First-principles data

YSc2In2N5 (C2/m), (100) surface, 18.7 Å film
functional: HSEsol
E_vac − E_VBM: 5.24 eV

clinoenstatite-type magnesium metagermanate(001), 5.1 Å thick
functional: PBE+D3(BJ)
E_vac − E_VBM: 6.43 eV

Al2InSb3(11-20) (P3m1), 9.0 Å thick
functional: PBEsol+D3
E_vac − E_VBM: 4.70 eV

MoWTe4, sheet
functional: DFT-PBEsol
E_vac − E_VBM: 4.82 eV

TaLaN2O(110) (Fmmm), 5.6 Å thick
functional: DFT-PBEsol
E_vac − E_VBM: 4.11 eV

InAlSeTe (P3m1), sheet, 3 layers
functional: PBE0@PBE
remark: doubtful
E_vac − E_VBM: 6.17 eV

CuPt-ordered InGaP2 (R3m), (11-20) surface, 4.0 Å film
functional: DFT (r2SCAN)
E_vac − E_VBM: 5.75 eV

sphalerite zinc telluride(110), 8.6 Å thick
functional: DFT-PBE
E_vac − E_VBM: 5.14 eV
experiment: ionisation energy = 5.76 eV ((110) face)

LiGaS2 (I-42d), (110) surface, 4.0 Å film
functional: HSE06@PBE
E_vac − E_VBM: 7.14 eV

zinc-blende cadmium selenide(110), 8.6 Å thick
functional: DFT (LDA)
E_vac − E_VBM: 5.90 eV
experiment: CdSe (wurtzite, P63mc): ionisation energy = 6.62 eV ((110) face, photothreshold)

SiGe(0001) (P-6m2), H-terminated 19.4 Å slab
functional: DFT-PBE
E_vac − E_VBM: 4.26 eV

zinc-blende AlAs (F-43m), (110) surface, 6.0 Å film
functional: PBE+D3
E_vac − E_VBM: 5.23 eV
experiment: AlAs (F-43m): ionisation energy = 6 eV

galena (lead(II) sulfide), (110) face, 18.8 Å thick
functional: hybrid DFT (HSE06)
E_vac − E_VBM: 4.48 eV
experiment: PbS (Fm-3m): ionisation energy = 5 eV (photoemission threshold)

BiInS3 (P21/m), (010) surface, 5.8 Å film
functional: optB88-vdW
E_vac − E_VBM: 5.48 eV

CuPt-ordered Ga2AsSb(11-20) (R3m), 6.3 Å thick
functional: DFT-PBE
E_vac − E_VBM: 4.72 eV

SnGeSe2 (Pmc21), sheet, 1-layer slab
functional: DFT (LDA)
remark: doubtful
E_vac − E_VBM: 4.97 eV

magnesium titanate (MgTiO3), (0001) film, thickness t ≈ 9 Å
functional: hybrid DFT (HSE06)
E_vac − E_VBM: 5.16 eV

tantala (Ta2O5) (Cmmm), (010) face, 6.5 Å thick
functional: DFT (r2SCAN)
E_vac − E_VBM: 5.88 eV

GeBiSbTe4, neutral tellurium vacancy defect (next to 3 Ge) in a sheet, 28-atom supercell
functional: DFT-PBEsol
remark: doubtful
E_vac − E_VBM: 4.58 eV

HfTiO4 (P21), (001) surface, 10.2 Å film
functional: LDA+U
E_vac − E_VBM: 4.38 eV

bismuth antimonide (BiSb) (R3m), (11-20) face, 6.6 Å thick
functional: DFT-PBEsol
E_vac − E_VBM: 4.37 eV

Sb3GaSe4Te2 (Cm), sheet, 1 layer
functional: r2SCAN+D3(BJ)
remark: doubtful
E_vac − E_VBM: 4.97 eV

In5P3Sb2 (R3m), (11-20) surface, 4.3 Å film
functional: DFT (r2SCAN)
E_vac − E_VBM: 5.34 eV

boron nitride (BN) (P-6m2), sheet, 2-layer stack
functional: rev-vdW-DF2
remark: doubtful
E_vac − E_VBM: 6.04 eV